Computed values

Crystal	Symmetry	Case	Theory	Remark	Result	lab value
B4PN3	P-43m	-	r2SCAN	-	computed largest energy gap near the Fermi level 2.049 eV; computed ε(lowest unoccupied) − ε(highest occupied) 2.049 eV	-
aluminium arsenide	Imm2, orthorhombic	under -1.6% of biaxial strain in the (110) plane	HSE06@PBE	-	computed largest energy gap near the Fermi level 1.852 eV; computed ε(lowest unoccupied) − ε(highest occupied) 1.852 eV	unstrained AlAs (cubic, F-43m): band gap = 2.16 eV (indirect)
ordered Ge0.5Si2.5N4	I-4, tetragonal	C dopant on a N site (C(N)) (next to 1 Ge and 2 Si), 1 in 16	HSE06@PBE	doubtful	computed largest energy gap near the Fermi level 2.271 eV	-
cubic barium difluoride	-	Pb dopant on a Ba site (Pb(Ba)), 1 in 8	WC	-	computed largest energy gap near the Fermi level 5.896 eV; computed ε(lowest unoccupied) − ε(highest occupied) 5.896 eV	undoped BaF2 (Fm-3m): band gap = 10.6 eV (probably a direct gap, at 298 K, by two-photon absorption)
willemite-II trisilicon tetranitride	-	O dopant on a N site (O(N)), 1 in 16	PBE	-	computed largest energy gap near the Fermi level 3.762 eV; computed ε(lowest unoccupied) − ε(highest occupied) 0.000 eV	undoped Si3N4 (amorphous): band gap = 5.0 eV (approximate value)
HfO2	P42/nmc	under +3% of biaxial strain in the (001) plane	PBE	-	computed largest energy gap near the Fermi level 4.104 eV; computed ε(lowest unoccupied) − ε(highest occupied) 4.104 eV	unstrained HfO2 (monoclinic, P21/c): band gap = 5.7 eV
In3GaTeSe3	P3m1	I substituting for Se (site 1 of 3), 1 in 12	r2SCAN+D3(BJ)	-	computed largest energy gap near the Fermi level 0.510 eV; computed ε(lowest unoccupied) − ε(highest occupied) 0.000 eV	-
MoWSe2Te2	P3m1, trigonal	neutral W antisite on the Mo site (W(Mo)), 24-atom cell	HSE06@PBE	-	computed largest energy gap near the Fermi level 1.023 eV; computed ε(lowest unoccupied) − ε(highest occupied) 1.023 eV	-
WSSe	P-6m2	Mo substituting for W (next to 6 S), 1 in 8	HSE06@PBE	-	computed largest energy gap near the Fermi level 1.237 eV; computed ε(lowest unoccupied) − ε(highest occupied) 1.237 eV	WSSe (P3m1): optical gap = 1.9 eV (film, 1 layer, 0 K, photoluminescence)
carborundum	P3m1, trigonal	N dopant on a C site (N(C)) (site 1 of 5), 1 in 20	HSE06	-	computed largest energy gap near the Fermi level 2.182 eV; computed ε(lowest unoccupied) − ε(highest occupied) 0.000 eV	undoped SiC (8H, P63mc): band gap = 2.86 eV (indirect, exciton gap)
ordered In0.4Al0.6As	C2, monoclinic	neutral As vacancy defect (Vac(As)) (site 3 of 3), 40-atom cell	PBE0	doubtful	computed largest energy gap near the Fermi level 1.374 eV; total spin moment ms of the cell 1 μB; largest single-site spin moment (m_max) 0.065 μB	-
ordered In0.5Al0.5N	R-3m, rhombohedral	-	LDA	-	computed largest energy gap near the Fermi level 1.796 eV; computed ε(lowest unoccupied) − ε(highest occupied) 1.796 eV	In0.5Al0.5N (alloy, wurtzite, P63mc): optical gap = 2.56 eV (film, sputtered on sapphire, degenerate n-type 10^20-10^21 cm-3, Burstein-Moss shifted)
GeSi2N4	I-42d, tetragonal	-	PBE	-	computed largest energy gap near the Fermi level 3.303 eV; computed ε(lowest unoccupied) − ε(highest occupied) 3.303 eV	-
Al2GaInSe6	P1, triclinic	Ti dopant on an Al site (Ti(Al)) (site 1 of 2), 16.7% Ti	PBE0	doubtful: the step to a band edge, which was taken from another method's bands, may not hold here	computed largest energy gap near the Fermi level 2.709 eV; computed ε(lowest unoccupied) − ε(highest occupied) 2.709 eV	-
kyanite (Al2SiO5)	P-1	neutral O vacancy (site 9 of 10), 32-atom cell	HSE06@PBE	-	computed largest energy gap near the Fermi level 5.446 eV; computed ε(lowest unoccupied) − ε(highest occupied) 5.446 eV	undoped Al2SiO5 (kyanite, P-1): band gap = 9.4 eV (300 K, normal-incidence specular reflectance)
GaIn3Se2S2	P3m1, trigonal	Al dopant on a Ga site (Al(Ga)), under -3% of biaxial strain in the (0001) plane, 1 in 4	PBE+D3(BJ)	-	computed largest energy gap near the Fermi level 1.225 eV; computed ε(lowest unoccupied) − ε(highest occupied) 1.225 eV	-
PbMgSeTe	R3m	-	HSE06@PBE	-	computed largest energy gap near the Fermi level 0.831 eV; computed ε(lowest unoccupied) − ε(highest occupied) 0.831 eV	-
SnSi2O6	C2, monoclinic	-	HSE06@PBE	-	computed largest energy gap near the Fermi level 5.235 eV; computed ε(lowest unoccupied) − ε(highest occupied) 5.235 eV	-
Sc2H3P3O9	P6_3/m, hexagonal	neutral Sc vacancy defect (Vac(Sc)), 34-atom cell	r2SCAN0	-	computed largest energy gap near the Fermi level 4.691 eV; computed ε(lowest unoccupied) − ε(highest occupied) 2.772 eV; total spin moment ms of the cell 3 μB; largest single-site spin moment (m_max) 0.559 μB	-
cubic ordered Na0.25Li1.75O	P-43m, cubic	substitutional cobalt on the sodium site, 1 in 4	PBE	-	computed largest energy gap near the Fermi level 1.841 eV; computed ε(lowest unoccupied) − ε(highest occupied) 0.000 eV	-
Mn3Zn2O8	P6_3mc, hexagonal	Cu dopant on a Zn site (Cu(Zn)) (6-fold site), 1 in 4	PBE	doubtful: the moment doesn't fit the electron count, so bands are partly filled on this k-mesh	computed largest energy gap near the Fermi level 0.514 eV; computed ε(lowest unoccupied) − ε(highest occupied) 0.000 eV	-
LuRbO2	R-3m, rhombohedral	neutral O vacancy defect (Vac(O)), 28-atom cell	r2SCAN	-	computed largest energy gap near the Fermi level 2.669 eV; computed ε(lowest unoccupied) − ε(highest occupied) 0.763 eV	-
ditantalum pentoxide	Cmmm, orthorhombic	-	optB86b-vdW	-	computed largest energy gap near the Fermi level 2.191 eV; computed ε(lowest unoccupied) − ε(highest occupied) 2.191 eV	Ta2O5 (phase not stated): band gap = 3.9 eV
alpha-Sr3P2O8	-	-	r2SCAN	-	computed largest energy gap near the Fermi level 6.438 eV; computed ε(lowest unoccupied) − ε(highest occupied) 6.438 eV	-